DFT results

Formula	Symmetry	System	Functional	Remark	Result	experiment
Ru₂B₃	P6₃/mmc, hexagonal	+2% equibiaxial strain in (112̄0)	r2SCAN	-	volume 9.6 Å³ per atom	unstrained Ru2B3 (P63/mmc): volume = 9.36 Å³/atom (diffraction)
Pt₂CoMo	Pmm2, orthorhombic	AFM ↑↓↑↓	WC	-	theoretical band gap 0.00 eV	-
AgAuTi	I4mm, tetragonal	-	r2SCAN	doubtful: the cell is unstable against strain in DFT	elastic constant C11 152.4 GPa; elastic constant C12 160.5 GPa; elastic constant C13 105.4 GPa; elastic constant C33 223.2 GPa; elastic constant C44 72.12 GPa	-
ordered MnS₀.₅Se₀.₅	I4₁/amd, tetragonal	fixed Mg₂SSe cell	PBEsol	-	net moment 2.33 μB per atom	-
Ir₇CoRu₄	C2, monoclinic	-	r2SCAN	-	density of states within about 0.4 eV of the Fermi level 0.926 states/eV per atom	-
Cu3N	Pm-3m	-0.8% biaxial strain in the (110) plane	r2SCAN	-	volume 13.5 Å³ per atom	unstrained Cu3N (Pm-3m): volume = 13.87 Å³/atom (diffraction)
AlIn₄P₄Sb	Imm2, orthorhombic	-	HSE06	-	theoretical band gap 0.99 eV	-
Sr₂Se₃	P1̄, triclinic	-	LDA	without LO-TO splitting	top optical phonon 174 cm⁻¹	-
PtW₃	Pm3̄n, cubic	fixed V₃Pt cell	HSE06	-	bulk modulus 578 GPa	-
In₅ReLa	P4/mmm, tetragonal	-	MACE-MPA-0 (machine-learned potential)	-	shear modulus (Hill average) 37.25 GPa; Young's modulus (Hill average) 93.72 GPa; elastic constant C11 119.6 GPa; elastic constant C12 31.52 GPa; elastic constant C13 48.59 GPa; elastic constant C33 86.60 GPa	-
Bi₇Al₃Tl₂In₂	R3m, rhombohedral	-	LDA	-	density of states within about 0.4 eV of the Fermi level 0.157 states/eV per atom	-
VTlAgF₆	F4̄3m, cubic	-3% equibiaxial strain in (111)	r2SCAN	-	spin polarisation near the Fermi level 100 %; largest spin moment on one atom 1.021 μB; mean in-plane stress, positive in tension -0.700 GPa	-